NaRhO2 (R-3m): theory against experiment

Lattice constant c: calculated: PBE 15.5 Å | lab: 15.527 Å (diffraction)